| Formula | Symmetry | Theory | Remark | Result | measured |
|---|---|---|---|---|---|
| ilmenite NiTiO3 | R-3 | r2SCAN+U | - | density 4.98 g/cm³ | density 5 g/cm³ (hexagonal, 298 K) |
| HgNbO3 | I4122 | r2SCAN meta-GGA | - | volume 15.3 Å³ per atom | - |
| KHoTi2O6 | Pmn21 | r2SCAN meta-GGA | - | formation energy -3.29 eV per atom | - |
| zirconium monophosphide (ZrP) | Fm-3m | r2SCAN meta-GGA | - | width of the hyperbolic range of photon energy 0.00 eV; chroma C* 6; lightness L* 66; redness a* 2; yellowness b* -6; least plasma energy over polarisations 6.69 eV | - |
| Li2Pd3 | R-3m | r2SCAN meta-GGA | - | formation energy -0.33 eV per atom | - |
| LuSiB3O8 | P21/c | r2SCAN meta-GGA | with a line 99% as strong at 967 cm⁻¹ | strongest infrared line between 770 and 1250 cm⁻¹ 854 cm⁻¹ | - |
| RbZnAsO4 | P21 | r2SCAN meta-GGA | - | formation energy -1.74 eV per atom | - |
| BiPdSe | P213 | r2SCAN meta-GGA | - | share of sunlight that a flat surface absorbs 46 %; transmittance of daylight through a film 200 nm thick 0.0 % | - |
| Fe6CN2 | C2/m | r2SCAN meta-GGA | - | formation energy 0.06 eV per atom | - |
| LaTiNbO6 | Pna21 | DFT-LDA | - | volume 12.1 Å³ per atom | - |
| BaNiSn3 | Pm-3m | r2SCAN+rVV10 | - | volume 26.6 Å³ per atom | - |
| Mg2RuH6 | R-3 | r2SCAN meta-GGA | - | net magnetic moment 0.00 μB per atom | - |
| Ca2ZnN2 | I4/mmm | r2SCAN meta-GGA | - | volume 15.9 Å³ per atom | volume 16.26 Å³/atom (diffraction) |
| NaPb2BiO6 | R3 | r2SCAN meta-GGA | - | formation energy -1.19 eV per atom | - |
| LuAcS3 | Pnma | r2SCAN meta-GGA | - | calculated Kane energy of the transition across the least direct gap 0.00 eV | - |
| YIr3GaSi | P-6m2 | r2SCAN meta-GGA | - | formation energy -0.86 eV per atom | - |
| Zr3Ru3As2Te | P-62m | r2SCAN meta-GGA | - | density 9.14 g/cm³; cohesive energy 5.69 eV/atom; states at Fermi level 0.338 per eV per atom | - |
| IrSi2As3 | P21/m | HSE06 hybrid DFT | - | calculated band gap 0.00 eV | - |
| β-LiSn | I41/amd | r2SCAN meta-GGA | - | net magnetic moment 0.00 μB per atom | - |
| Ba2Ir | Fm-3m | r2SCAN+rVV10 | - | net magnetic moment 0.00 μB per atom | - |
| MgPd6BBi | P4/nmm | PBEsol, quasi-harmonic to first order | - | mean linear thermal expansion at 300 K by PBEsol 12.2 10⁻⁶/K; mean linear thermal expansion from 300 to 1000 K by PBEsol 12.8 10⁻⁶/K; mean Grüneisen parameter at 300 K by PBEsol 2.16; thermal pressure coefficient at 300 K by PBEsol 5.49 MPa/K | - |
| Li4MgP2 | R3m | r2SCAN meta-GGA | - | net magnetic moment 0.00 μB per atom | - |
| Zr3MoC4 | C2/m | r2SCAN meta-GGA | - | net magnetic moment 0.00 μB per atom | - |
| BaCd2GeSi | I4mm | r2SCAN meta-GGA | - | density 6.29 g/cm³; energy above competing phases 25 meV/atom; cohesive energy 2.91 eV/atom; states at Fermi level 0.15 per eV per atom | - |